alpha-tungsten disilicide by r2SCAN meta-GGA → volume 13.4 Å³ per atom; vs lab value: volume = 13.48 Å³/atom (diffraction)
Bi4WO8Te (P-42m) by r2SCAN with the gap of HSE06, with independent particles → film's extinction coefficient k at 248 nm 1.68, film's refractive index n at 248 nm 2.40
Co2Pt3O8 (P4332) by r2SCAN+U → bulk modulus 143 GPa
YTaRhIrSb2 (I212121), (112) surface by r2SCAN meta-GGA (remark: may be polar) → surface energy 1.69 J/m²